* Cs2MgI2Br2 [I4/mmm]: LDA calculated band gap 2.88 eV
* ordered In0.6Ga0.2Al0.2P [Cm], pressurized to 4 GPa: HSE06 calculated band gap 2.08 eV
* WSi [Amm2]: HSE06 calculated band gap 0.00 eV
* wurtzite Si0.5Ge0.5, applied [11-20]–[0001] shear of +1.2%: MN15-L calculated band gap 0.78 eV; vs experiment: Si0.5Ge0.5 (alloy, amorphous): optical gap 1.45 eV (film, hydrogenated a-Si,Ge:H, about 50 at.% Ge, glow discharge, Tauc plot)
* C54 RuAl2, biaxial ε∥ = -1%, (100) plane: PBEsol calculated band gap 0.15 eV; vs experiment: unstrained RuAl2 (Fddd): band gap 0.3 eV (polycrystal, 95% dense, Arrhenius fit of resistivity above 500 K)
* TlNaCdO2 [C2/m]: HSE06 calculated band gap 1.68 eV
* MgLaCuGa2 [I-4m2]: HSE06 calculated band gap 0.00 eV
* AuC2N3 [Cmcm], +1.2% biaxial strain in the (001) plane: rev-vdW-DF2 calculated band gap 2.51 eV